DFT results

With PBEsol, we obtain for tetragonal manganese mononitride (I4/mmm) (-1% biaxial strain in the (100) plane) a volume of 8.4 Å³ per atom. Experiment gives AgGaS2 (I-42d) a volume of 21.30 Å³/atom (diffraction). Calculations on chalcopyrite silver gallium disulfide with PET-OMAD-S (machine-learned potential) yield a volume of 21.0 Å³ per atom. Calculations on orthorhombic MgPb2Se3 (Immm) (+2% biaxial strain in the (001) plane) with PBEsol yield a volume of 26.5 Å³ per atom. Experiment gives unstrained MnCo2Si (Fm-3m) a volume of 11.09 Å³/atom (diffraction). With PBEsol, we obtain for Heusler MnCo2Si (Fm-3m) (-2% biaxial strain in the (111) plane) a volume of 10.5 Å³ per atom.